| formula | space group | system | functional | remark | result | measured |
|---|---|---|---|---|---|---|
| marcasite-type CuSe2 | - | neutral hydrogen interstitial (H_i), Se-rich limit, 24-atom supercell | PBE | doubtful: it includes the strain energy of another functional's geometry | formation enthalpy 0.81 eV | - |
| GeSi2N4 (0 1 0) | P21/m | 4.4 Å thick film | PBEsol | - | E_surf 2.72 J m-2 | - |
| Sc3BIn | R-3m | - | LDA | doubtful | mean density of states in a window of roughly ±0.4 eV centred on E_F 0.857 states/eV per atom | - |
| ordered Sc0.8Al0.2N | R-3m | oxygen substitutional on nitrogen (O_N) (site 3 of 3), on 1 of 20 sublattice sites | PBEsol | doubtful | energy of substitution -3.11 eV | - |
| TaNbN2 | Imm2 | (100) surface, 5.9 Å film | PBEsol | - | electron work function 4.24 eV | - |
| Cd4H5F3 | P-43m | - | PET-MAD-S 1.6 (machine-learned potential) | - | E_f -0.57 eV atom⁻¹ | - |
| beta-TaNO (0 1 0) | - | 10.1 Å thick film | PBE | - | valence band maximum below the vacuum level 3.25 eV | - |
| Si2GeSn | R3m | (11-20) surface, 6.1 Å film, hydrogen-capped | PBEsol | - | electron affinity χ 3.29 eV | - |
| Ti3Sb | Pm-3n | neutral vacant antimony site (Va_Sb), Ti-rich limit, 32-atom supercell | PET-OMat-S (machine-learned potential) | - | formation enthalpy 2.59 eV | - |
| ordered Ga0.6Al0.4Sb | - | (11-20)-oriented slab, thickness ≈ 9 Å, indexed as {110} in the underlying cubic cell, Bi substituted for the outermost Sb | HSE06@PBE | - | computed minimum vertical band gap 1.284 eV | - |
| YTaO4 | P21 | N substituting for O (next to 3 O, 2 Ta and 2 Y), 1 in 16 | RPBE | - | computed largest energy gap near the Fermi level 2.122 eV; computed energy gap between occupied and unoccupied states 0.940 eV | undoped YTaO4 (P2/c): band gap = 5.1 eV (powder, absorption edge and luminescence excitation) |
| Hf2Au | I4/mmm | neutral H interstitial, under -0.75% of biaxial strain in the (001) plane, 27-atom cell | PBEsol | - | max. displacement of host atoms 0.073 Å | - |